DFT results

WMoSi4 [Cmmm, #65], (010) surface plane, 7.9 Å thin film
functional: PBE
density of states within about 0.2 eV of the Fermi level: 0.494 states/eV per atom

GeSiO4 [Cmmm, #65], (010) surface plane, 9.3 Å thin film
functional: HSEsol
calculated band gap: 3.47 eV

LaYO3, thin film exposing the (010) face, slab thickness of about 8 Å, indexed in the ordered cell, La atoms nearest the surface replaced with Lu
functional: r2SCAN
calculated smallest direct gap: 3.329 eV

WO2Cl2 [Pmc21]
functional: rev-vdW-DF2
volume: 23.7 Å³/atom

Ca2NCl [R-3m, #166], Si_N defect, site fraction 1/7
functional: PBEsol
net spin moment of the cell: 1 μB
largest spin moment on one atom: 0.309 μB

SrCl2 [Pnnm, #58], (100) surface plane, 13.2 Å thin film
functional: r²SCAN+D3(BJ)-ATM
calculated band gap: 5.75 eV
experimental value: bulk SrCl2 (Fm-3m): band gap 7.5 eV (Cl K and L2)

Ta2O5 [Pmmn, #59], (010) surface plane, 19.5 Å thin film
functional: PBEsol
calculated band gap: 0.89 eV
experimental value: bulk Ta2O5 (phase not stated): band gap 4.2 eV (300 K)

Mg2PCl [P-6m2, #187], (11-20) surface plane, 13.4 Å thin film
functional: HSE06@PBE
calculated band gap: 2.33 eV

Pb2ZrSnO6 [Pmm2, #25]
functional: PBEsol
volume: 14.1 Å³/atom

Sr2SeS [P4/mmm, #123]
functional: r2SCAN
volume: 29.3 Å³/atom

SnPbGeSiO8 [Pmmm, #47]
functional: MACE-MPA-0 (machine-learned potential)
volume: 11.4 Å³/atom

Ni2GeSi [Pmc21, #26], (010) surface plane, 11.5 Å thin film
functional: PBE
surface energy: 1.93 J/m2